Simulation summary

- Ga5P4As (space group R3m): DFT (PBEsol) direction-averaged hole mass mh (harmonic mean) 0.194 m0
- W3Re (space group R-3m, no. 166), fixed W3Mn cell: r2SCAN meta-GGA DOS within ~0.2 eV of EF 0.602 states/eV per atom, Fermi velocity averaged over the Fermi surface 7.548 10⁵ m/s
- ferroelectric orthorhombic zirconia, +1.5% uniaxial deformation along [010]: rigid-ion Morse (force field) V/N 11.5 Å³ per atom; vs expt.: unstrained ZrO2 (Pca21): volume 11.28 Å³/atom (diffraction)
- ZrAl8 (space group I4/mmm): DFT-LDA DOS within ~0.2 eV of EF 0.485 states/eV per atom
- Li2Ca4ZnCd (space group R-3m, no. 166): DFT (PBEsol) computed band-gap energy 0.00 eV
- Zr3Si3N8 (space group R3, no. 146), -4.5% (0001) biaxial strain: HSE06@PBE computed band-gap energy 4.10 eV
- SiO2 (space group P6222): PBE0@PBE computed minimum vertical band gap 8.399 eV; vs expt.: SiO2 (P42/mnm): optical gap 8.75 eV (single crystal, 290 K, optical absorption threshold)
- K2CdH2Br2 (space group P4/mmm, no. 123): r2SCAN+D3(BJ) V/N 25.1 Å³ per atom